compound & theory & average volume per atom [Å³/atom] & experiment \\
\hline
rock-salt gallium(III) arsenide & LAK & 19.7 & GaAs (F-43m): volume 22.59 Å³/atom (diffraction) \\